With revPBE+D3(BJ), we obtain for a neutral F vacancy (next to 9 F and 3 Lu) in LuF3 (P-3c1) (24-atom cell) a cell spin magnetic moment of 1 μ_B and a largest atomic spin magnetic moment of 0.259 μ_B.
With revPBE+D3(BJ), we obtain for the (110) face of cubic indium nitride (d_slab = 7.1 Å) a VBM depth below vacuum of 5.12 eV.
With PBEsol, we obtain for ZrSiN2O (Cc) a θ_D from elastic constants of 493.1 K.
With r2SCAN, we obtain for the point defect N_C in Sn2CGe (Pmn21) (on 1 of 8 sublattice sites) (remark: doubtful: it includes the strain energy of another functional's geometry) a substitution energy of -0.49 eV.
Calculations on indium monosulfide (P63/mmc) with r2SCAN+D3(BJ) yield a unit cell dimension a of 3.872 Å, a c of 16.32 Å, a mass per unit volume of 4.604 g cm⁻³, a mean nearest-neighbour (NN) spacing of 2.520 Å and an average layer spacing d_avg of 8.162 Å. Experimentally, InS (Pnnm) has a density of 5.18 g/cm³.
Calculations on the (001) face of cubic zirconium nitride (d_slab = 9.2 Å) with PBE yield a surface energy σ of 1.44 J/m².
With LDA, we obtain for yttrium cobaltite (R-3c) an atomic volume of 9.7 Å³/atom.
With MACE-MPA-0+D3(BJ) (machine-learned potential), we obtain for the (010) surface of MgZn3O4 (Amm2) (4.0 Å film) a surface energy σ of 2.64 J/m².
Calculations on the (100) surface of CoNiSi4 (C2/m) (6.2 Å film) with LDA (remark: doubtful: the k-mesh, or the interpolation on it, may be too coarse) yield a near-Fermi-level density of states (DOS, window half-width ≈ 0.2 eV) of 0.236 states/eV per atom.
With PBE, we obtain for rorisite (CaFCl) a unit cell dimension a of 3.906 Å and a c of 6.965 Å. Experimentally, CaFCl (P4/nmm) has a = 3.89, c = 6.81 Å (X-ray diffraction).
With PET-OMat-S (machine-learned potential), we obtain for Y2CoAgBi2 (R3m) (remark: without LO-TO splitting) a top zone-centre optical mode of 179 1/cm.
With B3LYP, we obtain for the neutral point defect Cl_I (3-fold site) in potassium dichloroiodate (P21/c) (calculated in a cell of 32 atoms) a theoretical maximum gap around the Fermi energy of 3.613 eV and a theoretical ε(lowest unoccupied) − ε(highest occupied) of 3.613 eV.